Calculated properties

Experimentally, BiSCl (Pnma) has a volume of 25.33 Å³/atom (diffraction). According to r²SCAN+rVV10, demicheleite-(Cl) (BiSCl) (Pnma) has a volume per atom of 25.7 Å^3/atom.

At the r²SCAN, with faces that a learned potential relaxed and DFT didn't level, NiPdF4 (Cmmm) shows a nanoparticle formation energy ΔE$_f$ at a size of 5 nm, using slab models relaxed only with a machine-learned interatomic potential of -1.742 eV/atom.

At the r²SCAN+rVV10 level, antiperovskite Sc$_3$PbB(310) surface shows a specific surface energy of 1.84 J m-2.

At the PBE level, NbN/AlN (12 ML)/GaN at a strain of −2.4% with In in channel plane 3 (remark: planes in order from the GaN) shows a minimum nitride-plane buckling of 0.61 angstrom.

At the band alignment in G0W0 (on r²SCAN's bands) level, the (100) surface of uranyl bromide (UO$_2$Br$_2$) (#64) shows an ionization energy (G0W0) of 9.22 eV and a one-shot GW electron affinity at the most stable facet of 4.52 eV.

According to band alignment (HSE06, as a correction to r²SCAN+rVV10), LiMgInF$_6$(11-20) surface (#150) (against: InP) has a HSE06 conduction band offset relative to InP for the most stable surface of 0.68 eV, a VBO for holes coming from InP (HSE06, most stable face) of 5.64 eV and a barrier height min(Φ$_e$, Φ$_h$) from InP at the HSE06 level of 0.68 eV.

According to PBEsol, SiC: 4H-SiC with 1 O added, and 2 C and 1 Si removed, in charge state +2, structure ddb581 has a total energy change from the initial state of -2.82 eV.

At the PBEsol ΔSCF, scaled to measurement level, SrB$_2$S$_4$ (#148) shows an E$_{abs}$(Ce³⁺, lowest 4f→5d) of 3.13 eV and a 5d-to-4f radiative transition energy of trivalent cerium of 2.81 eV.

According to r2SCAN, Rb2AlBO4 (F-43m) has a volume per atom of 13.0 Å^3/atom.

At the r²SCAN+rVV10 level, Ca$_3$Pb$_2$Bi$_2$O$_{12}$ (#148) shows a ΔH$_f$ of -1.79 eV/atom.

According to r²SCAN+rVV10, niobium diarsenide (NbAs$_2$) (#12) has a net magnetic moment μ of 0.00 μB/atom.

According to HSE06, Pb$_3$Cu$_2$Si$_2$S$_8$ (#5) has a calculated bandgap of 2.11 eV.